Compound	Space group	System	experiment	Method	Remark	Result
fluorite-type CoSi2	Fm-3m	-0.5% biaxial strain in the (111) plane	-	LDA	-	mean density of states in a window of roughly ±0.2 eV centred on EF 0.338 states/eV per atom; average Fermi velocity 7.593 10⁵ m/s; strain energy per atom 0.738 meV/atom; mean biaxial stress (tension positive) -1.953 GPa
hexagonal PbInLi2	No. 194	-	-	PBEsol	-	atomic volume 24 Å³/atom
hexagonal ordered Hf0.375Zr0.625N	No. 187	+0.75% uniaxial deformation along [0001]	-	r2SCAN	-	strain averaged over the two transverse directions -0.136 %
α-quartz-type gallium arsenate	-	+3% (11-20) biaxial strain	-	PBEsol	doubtful	directional harmonic mean hole mass ⟨1/mh*⟩⁻¹ 3.275 m₀
tetragonal titanium orthosilicate	No. 113	-	-	rigid-ion Morse (force field)	without LO-TO splitting	maximum zone-center phonon frequency (no LO-TO splitting) 962 cm-1
rhombohedral PdGeO2	No. 166	+1.2% (0001) biaxial strain	-	PBEsol	-	mean density of states in a window of roughly ±0.2 eV centred on EF 0.604 states/eV per atom; average Fermi velocity 2.621 10⁵ m/s; strain energy per atom 1.559 meV/atom; mean biaxial stress (tension positive) 2.129 GPa
orthorhombic Hf3CN2	No. 71	at the lattice parameters of Nb3CN2	-	PBE	-	mean density of states in a window of roughly ±0.2 eV centred on EF 0.240 states/eV per atom; direction-averaged Drude plasma frequency 7.555 eV; direction-averaged ρλ 8.835 10⁻¹⁶ Ω m²
WMo5N6	C2/m	-	-	PBEsol	-	atomic volume 10 Å³/atom
L12 InPt3	No. 221	-	density 18.33 g/cm³ (yixunite, given as specific gravity), a = 3.988 Å (diffraction)	LDA	-	calculated density 18.54 g/cm^3; mean NN distance 2.809 Å; lattice parameter a 3.973 Å; mean distance between the indium site and the 12 closest atoms 2.809 Å
Ba2CuSe3	P-6	-	-	PET-MAD-S 1.6 (machine-learned potential)	-	atomic volume 39 Å³/atom
TaTiRu2	P4/mmm	-3% biaxial strain in the (100) plane	-	PBEsol	-	atomic volume 15 Å³/atom
ZrSnSe4	-	sheet	-	MS2	-	work function Φ 6.0 eV
tetragonal SnCs2GeI6	No. 83	-3% uniaxial deformation along [001]	-	SevenNet-l3i5 (machine-learned potential)	-	atomic volume 45 Å³/atom
cubic potassium hexabromostannate	No. 225	-	-	HSE06	-	theoretical Eg (direct) 2.229 eV
InAl5N6	Cm	-	-	HSE06@PBE	-	theoretical band gap 3.9 eV
rhombohedral WTiCB	No. 160	-	-	WC	doubtful: it includes the strain energy of another functional's geometry	ΔHf -0.5 eV/atom